{"compound": "Sc4AlAs", "space_group": "I422, tetragonal", "method": "r²SCAN", "theoretical electronic band gap [eV]": 0.00}
{"compound": "CuNbW2S6", "space_group": "Amm2", "method": "GGA-PBE", "E_form [eV atom⁻¹]": -0.80}
{"compound": "AgAu", "space_group": "Pmma, orthorhombic", "method": "r²SCAN", "cell volume per atom [Å3/atom]": 17.4}
{"compound": "Rb2MnCl5", "space_group": "P4/mmm, tetragonal", "method": "r2SCANh", "electronic band gap (r2SCANh hybrid meta-GGA) [eV]": 1.92, "difference between the direct and fundamental band gaps (r2SCANh) [eV]": 0.03}
{"compound": "ErPt2", "space_group": "Fd-3m, cubic", "experimental value": "formation enthalpy -323.3 kJ/mol (powder, direct synthesis calorimetry)", "method": "GGA-PBE", "E_form [eV atom⁻¹]": -1.10}
{"compound": "RbNaSi2H6", "space_group": "Cm, monoclinic", "method": "r²SCAN", "theoretical electronic band gap [eV]": 2.78}
{"compound": "KCuNiF6", "space_group": "P4/nmm", "method": "r2SCAN+U", "maximum atomic magnetic moment μ_max [μB]": 1.54, "volume magnetization μ_0M [T]": 0.00, "absolute value of the spin polarization at E_F [%]": 0.0}
{"compound": "CsAgCdO2", "space_group": "P2/c, monoclinic", "method": "HSE06", "theoretical smallest valence-to-conduction band separation at the same k-point [eV]": 2.77}
{"compound": "AsTeCl", "space_group": "P6_3mc, hexagonal", "method": "HSE06+D3", "cell volume per atom [Å3/atom]": 25.3}
{"compound": "palmierite-type Sr3(PO4)2", "method": "HSE06", "theoretical smallest valence-to-conduction band separation at the same k-point [eV]": 7.61}
{"compound": "PtBr4", "space_group": "P2/c", "method": "r2SCAN+D4", "cell volume per atom [Å3/atom]": 28.2}
{"compound": "V5N2H4", "space_group": "I4/mmm, tetragonal", "method": "GGA-PBE", "E_form [eV atom⁻¹]": -0.53}
{"compound": "Cs4K2Ni2O7", "space_group": "P-1, triclinic", "method": "r2SCAN+rVV10", "magnetic moment [μ_B/atom]": 0.00}
{"compound": "DyPt2Si", "space_group": "Pnma, orthorhombic", "method": "r²SCAN", "cell volume per atom [Å3/atom]": 17.4}
{"compound": "CaHfAu2Ge2", "space_group": "P-4m2", "method": "GGA-PBE", "magnetic moment [μ_B/atom]": 0.00}
{"compound": "CaAuBi", "space_group": "F-43m", "method": "r²SCAN", "density ρ [g cm⁻³]": 8.99, "energy above the convex hull of competing phases [meV per atom]": -118, "cohesive energy [eV atom⁻¹]": 3.41, "DOS at the Fermi level [per eV per atom]": 0.094}
{"compound": "Li5Te2Br", "space_group": "Imm2, orthorhombic", "method": "HSEsol", "theoretical electronic band gap [eV]": 2.87}
{"compound": "FeVTe", "space_group": "F-43m", "method": "GGA-PBEsol", "cell volume per atom [Å3/atom]": 15.8}
{"compound": "Re2Be3Si", "space_group": "P6_3/mmc, hexagonal", "method": "r²SCAN", "cell volume per atom [Å3/atom]": 10.4}
{"compound": "La3Au3Sb4", "space_group": "I-43d, cubic", "method": "GGA-PBE", "density ρ [g cm⁻³]": 9.25, "energy above the convex hull of competing phases [meV per atom]": -61, "cohesive energy [eV atom⁻¹]": 4.22}
{"compound": "BeCr2O7", "space_group": "P4_2/m, tetragonal", "method": "r2SCAN+U", "density ρ [g cm⁻³]": 1.50, "energy above the convex hull of competing phases [meV per atom]": 55}
{"compound": "CsVO2S", "space_group": "Pbcm, orthorhombic", "method": "GGA-PBE", "density ρ [g cm⁻³]": 2.81, "energy above the convex hull of competing phases [meV per atom]": -11, "cohesive energy [eV atom⁻¹]": 5.03}
{"compound": "Y2RuZn3", "space_group": "P6_3/mmc, hexagonal", "method": "r²SCAN", "E_form [eV atom⁻¹]": -0.41}
{"compound": "Mg2NiO3", "space_group": "Immm, orthorhombic", "method": "r2SCAN+U", "density ρ [g cm⁻³]": 4.65, "energy above the convex hull of competing phases [meV per atom]": 2}
{"compound": "LiHS", "space_group": "Ama2, orthorhombic", "method": "HSE06", "theoretical smallest valence-to-conduction band separation at the same k-point [eV]": 4.66}
{"compound": "HfAuAl", "space_group": "P4122", "method": "r²SCAN", "maximum atomic magnetic moment μ_max [μB]": 0.44, "volume magnetization μ_0M [T]": 0.17, "absolute value of the spin polarization at E_F [%]": 28, "E(lowest non-FM order) − E(FM) [meV per magnetic atom]": 18}
{"compound": "BaP2N4", "space_group": "Imm2, orthorhombic", "method": "r²SCAN", "E_form [eV atom⁻¹]": -1.00}
{"compound": "ilmenite-type NaMgCl3", "method": "r²SCAN", "magnetic moment [μ_B/atom]": 0.00}
{"compound": "Cs3NiSiO5", "space_group": "P2_1, monoclinic", "method": "r2SCAN+U", "theoretical smallest valence-to-conduction band separation at the same k-point [eV]": 1.44}
{"compound": "Na2MnBi2", "space_group": "Ibam, orthorhombic", "method": "r²SCAN", "density ρ [g cm⁻³]": 5.56, "energy above the convex hull of competing phases [meV per atom]": 157, "cohesive energy [eV atom⁻¹]": 2.20, "DOS at the Fermi level [per eV per atom]": 0.37}
{"compound": "MgAg4Al3", "space_group": "Im-3m, cubic", "method": "r²SCAN", "cell volume per atom [Å3/atom]": 16.4}
{"compound": "α-SbBr3", "method": "r2SCAN+rVV10", "magnetic moment [μ_B/atom]": 0.00}